Calculated properties

Compound & Space group & Method & Remark & ΔE$_{f}$ [eV atom⁻¹] & experiment \\
\hline
Al2AsBi & C222 & revTPSS & - & -0.1 & - \\
BaSi$_{2}$ & I4$_{1}$/amd, no. 141 & GGA-PBEsol & - & -0.4 & BaSi2 (Pnma): formation enthalpy -36.6 kcal/mol (298 K) \\
Ti$_{5}$TaC$_{3}$N$_{3}$ & P4mm, no. 99 & HSE & - & -1.4 & - \\
Hf3Ge3N8 & R-3m & WC & doubtful: it includes the strain energy of another functional's geometry & -0.7 & - \\
In2AlGaB2P6 & P1 & RPA@r2SCAN & - & -0.3 & - \\
ZnCd3STe3 & R3m & GGA-PBEsol & - & -0.4 & - \\
ordered CaS$_{0.25}$Se$_{0.75}$ & Cmmm, no. 65 & GGA-PBEsol & - & -2.1 & - \\
NbFr$_{2}$SeBr$_{5}$ & I4mm, no. 107 & GGA-PBEsol & - & -1.4 & - \\
SnAlAgS$_{4}$ & I-4, no. 82 & MACE-MPA-0 (machine-learned potential) & - & -0.6 & - \\
Ba3In3Ge2SbO14 & P321 & SevenNet-l3i5+D3(BJ) (machine-learned potential) & - & -2.1 & - \\
NbBiO$_{4}$ & Cmc2$_{1}$, no. 36 & HSE & - & -2.1 & - \\
Cu3InSnSe2 & R-3m & r²SCAN & - & -0.1 & - \\
AgCN & P6mm, no. 183 & optB88-vdW & - & 0.4 & AgCN (trigonal, R3m): formation enthalpy 146 kJ/mol (298 K) \\
Ga4Al3N4As3 & R3m & r²SCAN & - & -0.4 & - \\
Sn$_{2}$BeMgAs$_{4}$ & I-4, no. 82 & GGA-PBEsol & - & -0.2 & - \\
AgAl$_{5}$Se$_{8}$ & F-43m, no. 216 & GGA-PBEsol & - & -0.7 & - \\
Ti$_{2}$HfC$_{3}$ & P-3m1, no. 164 & optB88-vdW & - & -0.8 & - \\
I4BrF3 & Imm2 & r2SCAN+D3(BJ) & - & -0.8 & - \\
Al$_{2}$In$_{3}$NP$_{4}$ & Imm2, no. 44 & SevenNet-l3i5 (machine-learned potential) & - & -0.4 & - \\
Au$_{3}$Pt & P4/mmm, no. 123 & HSE & - & 0.0 & - \\
TiFe2Pb & Fm-3m & r²SCAN & - & 0.3 & - \\
CdK$_{2}$GeCl$_{6}$ & R3, no. 146 & HSE & - & -1.4 & - \\
Rb2NaMgF6 & Fm-3m & r²SCAN & - & -2.9 & - \\
PbGe$_{3}$Si$_{2}$N$_{8}$ & R3m, no. 160 & r²SCAN & - & -0.1 & - \\
TeSe$_{2}$ & C2, no. 5 & HSE06+D3(BJ) & - & 0.0 & - \\
LaOH & F-43m, no. 216 & HSE & - & -2.3 & - \\
Ag2ZnSiTe4 & I-4 & PET-OMat-S (machine-learned potential) & - & -0.2 & - \\
PbHgF$_{6}$ & R-3, no. 148 & r2SCAN+rVV10 & - & -1.9 & - \\
orthorhombic SrPbO3 & Pnma & mBEEF & doubtful: it includes the strain energy of another functional's geometry & -1.9 & formation enthalpy -949.4 kJ/mol (powder, 298.15 K, isoperibol solution calorimetry in 6M HCl) \\
Zn$_{4}$Rh$_{2}$ScLa$_{5}$ & I4mm, no. 107 & PET-MAD-S 1.6 (machine-learned potential) & - & -0.5 & - \\
MgY2SiO6 & R-3 & BEEF-vdW & - & -3.2 & - \\
Li2BaGeSe2S2 & Fmm2 & PET-OMAD-S (machine-learned potential) & - & -1.2 & - \\